BeNb2O4 (P2) by the learned potential PET-MAD, at its own relaxed structure and not DFT's => MLIP equilibrium volume V_0 10.12 Å^3/atom, MLFF formation energy at the MLFF-optimized geometry -2.501 eV atom⁻¹, energy above the convex hull after relaxation with a machine-learned potential alone 179 meV per atom
LiMn3O4 (C2/m) by r2SCAN+U => highest magnetic moment on any atom 4.20 μ_B, spontaneous magnetization 0.07 T, abs(P(E_F)) 2 %, energy of the lowest non-ferromagnetic order relative to the ferromagnetic state -39 meV per magnetic atom
Au2CaNaSb2 (P3m1) by r2SCAN+rVV10 => volume per atom 23.3 Å^3/atom
CuMo2O7 (P2_1) by r²SCAN (remark: the magnetic order is undecided) => total magnetic moment per atom 0.10 μ_B/atom
ε-Ag3Sn (Pmmn) by r²SCAN => total magnetic moment per atom 0.00 μ_B/atom
Th5C3H4 (Immm) by r²SCAN => bulk modulus B 114 GPa
Li3MnN2 (Ibam) by r²SCAN => volume per atom 9.0 Å^3/atom
IrRhSn2Ta2 (P-4m2) by r2SCAN+rVV10 => volume per atom 19.4 Å^3/atom
BaLaF4 (P4/mmm) by r²SCAN => ΔH_f -4.00 eV atom⁻¹
BaHfN2(100) (P4/nmm), against: water by r²SCAN => semilocal ionization energy 2.93 eV, semi-local DFT electron affinity (EA) 1.23 eV
Mn7S9Zn2 (P3m1) by r²SCAN => total magnetic moment per atom 0.00 μ_B/atom
AgHgTe2Tl (Cmc2_1) by a Pourbaix diagram (r2SCAN+rVV10, with tabulated energies of ions and oxides) => peak proportion of atoms other than oxygen and hydrogen passing into solution or the gas phase in the −0.7 to 0.7 V window at pH 7 60 %, Pilling–Bedworth ratio for the O-containing solids formed at the material's least stable point from −0.7 to 0.7 V at pH 7 0.0, maximum Pourbaix decomposition energy at pH 7 from −0.7 to 0.7 V 0.37 eV atom⁻¹
Cr2O3 (C2/c) by r2SCAN+U => crystal density 4.99 g cm⁻³, formation energy ΔE_cp relative to the most competing phases 120 meV per atom; vs expt.: Cr2O3 (R-3c): density = 5.21 g/cm³ (specific gravity)
Li8O25Tc6 (P1) by r²SCAN => total magnetic moment per atom 0.00 μ_B/atom
AlBaInSe4 (Ama2) by HSE06 => calculated smallest valence-to-conduction band separation at the same k-point 3.35 eV
As3Hg2Li5Se12 (P-4) by r²SCAN => crystal density 4.74 g cm⁻³, formation energy ΔE_cp relative to the most competing phases 88 meV per atom, E_coh 2.67 eV atom⁻¹
LaNI (C2/m) by r2SCAN+rVV10 => calculated smallest valence-to-conduction band separation at the same k-point 0.92 eV
AgScSe2 (P6_3mc) by r2SCAN+rVV10 => volume per atom 23.4 Å^3/atom
CoGe2Y2 (C2/m) by PBE => ΔH_f -0.77 eV atom⁻¹
tetragonal perovskite CrF3K by r2SCAN+rVV10 => highest magnetic moment on any atom 3.08 μ_B, spontaneous magnetization 0.00 T, energy of the lowest non-ferromagnetic order relative to the ferromagnetic state -5.1 meV per magnetic atom; vs expt.: CrF3K (C2/m): ordered moment = 3.34 μB (for Cr, at 10 K, by neutron diffraction, on a polycrystal)
SrPb2Cl6 (P3) by r2SCAN+rVV10 => volume per atom 25.4 Å^3/atom
ClFeO (Pmmn), double counting: following, kelvin: 600 by PBEsol+DMFT at 600 K, paramagnetic => E_g (DMFT, paramagnetic) 4.1 eV, maximum persistent local magnetic moment along one axis in the paramagnetic state (DMFT) 4.7 μ_B, maximum instantaneous local moment along a single axis (DMFT) 4.74 μ_B; vs expt.: ClFeO (Pmmn): band gap = 1.9 eV
NaORb (R-3m) by r2SCAN+rVV10 => total magnetic moment per atom 0.00 μ_B/atom
Au5Mn4Sn4 (P-43m) by r²SCAN => crystal density 10.40 g cm⁻³, formation energy ΔE_cp relative to the most competing phases 68 meV per atom, E_coh 3.50 eV atom⁻¹, Fermi-level density of states 0.32 per eV per atom
Mn3NaO6 (C2/m) by r2SCAN+U => ΔH_f -1.95 eV atom⁻¹
GaLiO4V (C2/c) by r2SCAN+U => total magnetic moment per atom 0.00 μ_B/atom
CrMg2O8P2 (P2_1/c) by r2SCAN+U => volume per atom 11.3 Å^3/atom
Cu2S2Tl (I4/mmm) by r2SCAN+rVV10 => crystal density 7.01 g cm⁻³, formation energy ΔE_cp relative to the most competing phases -19 meV per atom, E_coh 3.71 eV atom⁻¹, Fermi-level density of states 0.50 per eV per atom
BaFe2O4 (P31m) by r2SCAN+U => highest magnetic moment on any atom 3.64 μ_B, spontaneous magnetization 0.00 T, energy of the lowest non-ferromagnetic order relative to the ferromagnetic state -328 meV per magnetic atom; vs expt.: BaFe2O4 (gamma, stuffed tridymite, orthorhombic Cmc2_1, Cmc21): ordered moment = 3.74 μB (for Fe, 300 K, neutron powder diffraction)
AgLuSb2 (P4/nmm) by r²SCAN => volume per atom 23.8 Å^3/atom
Cl6CuMnTl2 (P4/mnc) by r2SCAN+U => total magnetic moment per atom 0.40 μ_B/atom
AsCr4O16Sb3 (Immm) by HSE06 => spin-alignment-induced bandgap narrowing in HSE06 0.77 eV, HSE06 band gap in the ferromagnetic state 2.36 eV